ordered Si0.5Ge0.5 (space group P3m1), neutral Si self-interstitial, silicon-rich, 36 atoms/cell
functional: MACE-MPA-0 (machine-learned potential)
defect formation energy: 2.29 eV

TiCoNiSi6 (space group P3m1), substitutional Ge on the Si site (next to 3 Co, 6 Si and 1 Ti), on 1 of 24 sublattice sites
functional: r2SCAN
N(E) within ~0.4 eV of E_F: 0.248 states/eV per atom

ScBi2FeO6 (space group R3), neutral vacant O site (site 1 of 2), 30 atoms per supercell
functional: PBEsol
remark: not the ground state
mean radial displacement of the defect's first coordination shell (positive outward): 0.042 Å
largest displacement magnitude among host-lattice atoms: 0.151 Å

aluminium antimonide, (110) surface, thickness t = 13.1 Å
functional: r2SCAN
E_vac − E_CBM: 4.13 eV
expt.: electron affinity = 3.6 eV ((110) face, photoelectric threshold minus the band gap)